aluminium vanadate (I-4m2, no. 119), on the lattice of GaVO4 by revTPSS => calculated smallest direct gap 0.639 eV
Ge4S2SeTe (Pm, no. 6), +1% biaxial strain in the (001) plane by GW (G0W0 from PBEsol) => calculated smallest direct gap 1.025 eV
ordered Hf0.5Zr0.5O2 (P21, no. 4), +2.4% biaxial strain in the (001) plane by GGA-PBE => calculated smallest direct gap 4.111 eV
In2GaP3 (Imm2, no. 44) by GW (G0W0 from PBEsol) => calculated smallest direct gap 1.677 eV
SnZrF6, 2D form, +1% biaxial strain in its plane by GGA-PBE => calculated smallest direct gap 4.927 eV
GaAl2As3 (Imm2, no. 44), +3% biaxial strain in the (001) plane, other dimensions held by HSE06@PBE => calculated smallest direct gap 1.556 eV
InAlAsSb (Pmm2, no. 25) by HSE06 hybrid DFT => calculated smallest direct gap 0.590 eV
GaAlO3 (Cm, no. 8), -1% biaxial strain in the (001) plane by optB88-vdW => calculated smallest direct gap 3.520 eV; vs experiment: GaAlO3 (alloy, R-3c): band gap = 6.45 eV (film, XPS energy-loss onset)
WMoS2Se2 (P-6m2, no. 187), +1% uniaxial strain along [1-100], other dimensions held by rev-vdW-DF2 => calculated smallest direct gap 0.582 eV; vs experiment: WMoS2Se2 (alloy, P63/mmc): optical gap = 1.74 eV (nanostructure, UV-Vis absorbance)
cubic PZO (Pm-3m, no. 221) by HSE06 hybrid DFT => calculated smallest direct gap 3.485 eV
KBiHf2O6 (Pmm2, no. 25), at 7.5 GPa by HSE06@PBE => calculated smallest direct gap 5.275 eV
tetragonal bismuth chloride oxide (P4/nmm, no. 129), at 2 GPa by GW (G0W0 from PBE) => calculated smallest direct gap 3.716 eV; vs experiment: BiOCl (P4/nmm) at ambient pressure: smallest direct gap = 3.5 eV (298 K, optical absorption)
ReO3-type molybdenum(VI) oxide (Pm-3m, no. 221), on the lattice of OsO3 by HSEsol (remark: doubtful: the step to a band edge, which was taken from another method's bands, may not hold here) => calculated smallest direct gap 1.919 eV; vs experiment: MoO3 (orthorhombic alpha-MoO3, Pnma): smallest direct gap = 3.2 eV (nanostructure, diffuse reflectance spectroscopy)
HfPtS4 (P2/m, no. 10), +1.5% biaxial strain in the (100) plane by DFT-LDA => calculated smallest direct gap 0.826 eV
ordered AlAs0.8Sb0.2 (I-4m2, no. 119), -0.5% biaxial strain in the (001) plane by HSEsol => calculated smallest direct gap 1.835 eV
sodium antimonite (P4mm, no. 99), +2% biaxial strain in the (110) plane, other dimensions held by MS2 => calculated smallest direct gap 1.362 eV
ordered Si0.5Ge0.5 (Cm, no. 8), +0.8% uniaxial strain along [010] by HSE06@PBE => calculated smallest direct gap 1.404 eV
zinc phosphide (Ia-3, no. 206) by HSE06@PBE => calculated smallest direct gap 1.037 eV; vs experiment: Zn3P2 (tetragonal, P42/nmc): band gap = 1.5 eV (direct)
ordered Ga0.5Al0.5N (R-3m, no. 166), +2% biaxial strain in the (0001) plane, other dimensions held by GGA-PBEsol => calculated smallest direct gap 2.370 eV
MgI2, sheet by GGA-PBE => calculated smallest direct gap 4.135 eV
RbCuTiN2 (P-4m2), +3% uniaxial strain along [100] by HSE06 hybrid DFT => calculated smallest direct gap 1.893 eV
Mg2SiGeN4 (Pc, no. 7) by PBE+D3 => calculated smallest direct gap 3.515 eV
ScYN2 (P4/mmm, no. 123) by HSE06 hybrid DFT => calculated smallest direct gap 0.949 eV
ZrPbS4 (P3m1) by rSCAN => calculated smallest direct gap 0.808 eV